Calculations on a neutral hydrogen interstitial (H_i) in BiPd4Pt4 (I4/mmm, No. 139) (27-atom cell) with r2SCAN meta-GGA yield a maximum host-atom displacement of 0.045 Å.

Calculations on the (11-20) surface plane of Cu3Ni2Ru2 (R3m, No. 160) (5.1 Å film) with HISS (remark: doubtful: the cells may be in different spin or electronic states, so their differences needn't come from the stated change) yield an E_vac − E_F of 4.29 eV.

Calculations on Al2O9SnSr3 (P-3m1, No. 164) with vdW-DF (remark: doubtful: it includes the strain energy of another functional's geometry) yield a ΔE_f of -2.77 eV atom⁻¹.

With r2SCAN meta-GGA, we obtain for the (0001) surface plane of Ga2Pt2ScZn2 (R-3m, No. 166) (20.7 Å film) a N(E) within ~0.2 eV of E_F of 0.431 states/eV per atom.

With DFT-LDA, we obtain for the (1 0 0) surface plane of NiP2Y (I-4m2, No. 119) (7.5 Å film) a computed VBM–CBM gap of 0.00 eV.

With r2SCAN+D4, we obtain for Ba2SiO4 (barium orthosilicate) (P21/m, No. 11) a volume of 17.3 Å^3/atom. Experiment gives Ba2SiO4 (Pnma) a volume of 15.84 Å³/atom (diffraction).

Calculations on a slab model of the (010) surface of IrTi (about 8 Å thick ({110} on the underlying tetragonal axes), with Co for the outermost Ir) with DFT (PBEsol) yield a computed VBM–CBM gap of 0.00 eV.

Calculations on a 2D sheet of Mo2S7Se3W3 (Cm, No. 8) (2 layers) with HISS+SOC yield a computed VBM–CBM gap of 1.38 eV.

Calculations on a neutral In vacancy (site 2 of 4) in In4GaBAs6 (P1) (36-atom cell, from the pure elements) with DFT (PBEsol) yield an E_form of 2.45 eV.

Calculations on CSc5 (R-3m, No. 166) with DFT (PBEsol) yield a volume of 20.7 Å^3/atom.

With r2SCAN+SOC, we obtain for AsBa2 (Pnma, No. 62) a N(E) within ~0.4 eV of E_F of 0.666 states/eV per atom.

Calculations on Sc substituting for Cu in stannite Cu2CdSiTe4 (I-42m) (1 in 8) with HSE06 hybrid DFT (remark: doubtful: the moment doesn't fit the electron count, so bands are partly filled on this k-mesh) yield a computed width of the largest electronic gap close to E_F of 0.742 eV, a computed highest occupied to lowest unoccupied eigenvalue gap of 0.000 eV, a total magnetic moment per cell of 1.002 Bohr magnetons and a maximum spin magnetic moment on a single atom of 0.493 Bohr magnetons.

Calculations on the (1 1 0) surface plane of half-Heusler AsHfRh (12.7 Å film) with r2SCAN+SOC yield a valence band maximum below the vacuum level of 3.90 eV.

With rev-vdW-DF2, we obtain for Si substituting for W in WAl12 (Im-3) (1 in 4) (remark: doubtful: it includes the strain energy of another functional's geometry) an energy of substitution of 2.19 eV.

With DFT (PBEsol), we obtain for the (0 1 0) surface plane of Si4Sr5 (C2/m, No. 12) (9.6 Å film) an E_vac − E_F of 3.06 eV.

With HSE06 hybrid DFT, we obtain for BeCN2 (I-42d) a cell length a of 7.765 Å and a cell length c of 5.021 Å.

With DFT-LDA, we obtain for the (1 0 0) surface plane of Ge2Si (C2, No. 5) (8.3 Å film, hydrogen-capped) (remark: doubtful: it includes the strain energy of another functional's geometry) a surface energy γ relative to the bulk crystal and gas-phase H2 of 0.088 J m-2.

Calculations on Cd2HgMnTe4 (Pmm2, No. 25) with rMS-RPBEl yield a maximum spin magnetic moment on a single atom of 4.349 Bohr magnetons.

With r2SCAN+rVV10, we obtain for the (110) surface of Co2NiGa3 (P4/mmm) (3.9 Å film) a N(E) within ~0.2 eV of E_F of 0.334 states/eV per atom, a near-E_F spin polarization of 12.56 % and a maximum spin magnetic moment on a single atom of 1.746 Bohr magnetons.

Calculations on VTe2 (vanadium ditelluride) (R3m, No. 160) with DFT-LDA yield a N(E) within ~0.2 eV of E_F of 0.823 states/eV per atom, an average Fermi velocity of 2.008 10⁵ m/s, a near-E_F spin polarization of -19.40 % and a maximum spin magnetic moment on a single atom of 0.539 Bohr magnetons.

Calculations on the neutral silver vacancy (V_Ag) (site 1 of 4) in Ag2Al (Cm, No. 8) (36-atom cell, Al-rich) with PET-OMat-S (machine-learned potential) yield an E_form of 0.65 eV.

Calculations on a neutral Ti-on-Nb antisite (next to 8 Nb) in TiNb3 (Fm-3m) (32-atom cell) with r2SCAN meta-GGA yield a N(E) within ~0.4 eV of E_F of 1.596 states/eV per atom.

With TM, we obtain for the (0 1 0) surface plane of Cd4MgSeTe4 (Cm, No. 8) (4.5 Å film) a conduction band minimum below the vacuum level of 3.33 eV.

Calculations on a cadmium-for-indium substitution (Cd_In) in AlInN6Sc4 (P3m1, No. 156) (1 in 4) with r2SCAN meta-GGA yield an energy of substitution of 1.85 eV.